Computed values

According to r²SCAN, Ag₄Cl₂F₃ (space group C2/c) has a net magnetic moment μ of 0.00 μB per atom.
At the r2SCAN+rVV10 level, Sr3Ca2Ir (space group C2/c) shows a net magnetic moment μ of 0.03 μB per atom.
At the r2SCAN+U level, Fr₃CoF₆ (space group P1̄) shows a net magnetic moment μ of 0.00 μB per atom.
At the r²SCAN level, Pd₃Pt₄In (space group I4/mmm) shows a net magnetic moment μ of 0.10 μB per atom.
According to r²SCAN, Ba₃Ga₂ (space group P6₃/m) has a net magnetic moment μ of 0.00 μB per atom.
According to r2SCAN+U, Cu₆CrO₈ (space group Pm3̄) has a net magnetic moment μ of 0.00 μB per atom.
According to r²SCAN, MgMnAu₆ (space group C2/m) has a net magnetic moment μ of 0.00 μB per atom.
According to r2SCAN+U, Na2ZnMnO4 (space group P2/m) has a net magnetic moment μ of 0.00 μB per atom.
According to r²SCAN, Ti₄Rh₂Zn₃ (space group C2/m) has a net magnetic moment μ of 0.00 μB per atom.
At the r²SCAN level, ZrNb2Ru3 (space group P4/mmm) shows a net magnetic moment μ of 0.14 μB per atom.
According to r²SCAN, NbCoIr2 (space group Cmcm) has a net magnetic moment μ of 0.00 μB per atom.
According to r²SCAN, MnFeCoAl (space group F4̄3m) has a net magnetic moment μ of 0.74 μB per atom. In the lab, MnFeCoAl (F-43m) shows a saturation moment per atom of 0.775 μB (5 K, SQUID magnetometry).